Calculated properties

We ran GGA-PBEsol on CoRuSn₂ in P6/mmm and found that its net spin moment is 0.23 Bohr magnetons per atom.

We ran GGA-PBE on F₃Li₂Na in I4/mmm and found that its K_0 is 56 GPa.

We ran PBE+U on CsVSe2O8 in P321 and found that its largest atomic spin magnetic moment is 1.870 μ_B.

When copper(II) sulphide (CuS) in P6₃mc is calculated with PET-OMAD-S (machine-learned potential), the elastic stiffness coefficient c44 is 15.17 GPa.

We ran MACE-MPA-0 (machine-learned potential) on Pt₂S₃Se₃Ti in P3m1 (remark: doubtful: it includes the strain energy of another functional's geometry) and found that its formation energy per atom is -0.57 eV per atom.

When TiSiO4 in F-43m is calculated with LAK, the average electron effective mass is 3.92 m_0.

Experiment gives AgInTe2 (I-42d) a formation enthalpy of -115 kJ/mol, or -0.298 eV per atom (at 298 K, by electromotive force measurements). When silver indium ditelluride (AgInTe₂) in P3m1 is calculated with PET-OMat-S (machine-learned potential), the formation energy per atom is -0.25 eV per atom.

When Hf₂N₄Si in I-42d ((001) plane strained biaxially by -2.4%) is calculated with MACE-MPA-0+D3(BJ) (machine-learned potential), the volume is 11.7 Å^3/atom.

When an isolated sheet of HfSe₆Zr (+3% in-plane biaxial strain) is calculated with LDA+SOC (remark: doubtful), the electron affinity is 5.08 eV.

When an isolated sheet of Ge₂S₅SbSc is calculated with r²SCAN, the theoretical smallest direct gap is 0.981 eV.

When C₃NbSi₂ in I-4m2 (uniaxial strain ε = -1% along [001]) is calculated with r²SCAN, the electronic DOS in a window of about ±0.2 eV centered on the Fermi energy is 0.431 states/eV per atom, the energy relative to the unstrained structure is 0.829 meV per atom and the uniaxial stress (+ tensile, − compressive) is -2.161 GPa.

When GaIn₂Sb₃ in P3m1 is calculated with PBE+D3, the K_0 is 43 GPa.

When AlCu₃ in Pmm2 is calculated with rSCAN (remark: doubtful), the mean magnitude of the group velocity on the Fermi surface is 9.664 10⁵ m/s.

When Ga2S2Se in Imm2 (+1.2% biaxial strain in the (100) plane) is calculated with GGA-PBE, the cell parameter a is 3.744 Å, the cell length b is 11.77 Å, the lattice constant c is 5.563 Å, the theoretical density is 3.828 g/cm3, the mean nearest-neighbour (NN) spacing is 2.370 Å and the smallest first-neighbour distance of gallium is 2.369 Å.

When FeNiPdPt in P4/mmm ((001) plane strained biaxially by +2.4%) is calculated with GGA-PBEsol, the perpendicular strain ε_⊥ along the (001) normal is -3.141 %.

We ran rev-vdW-DF2 on MoZrSe4 in P-6m2 and found that its volume is 22.7 Å^3/atom.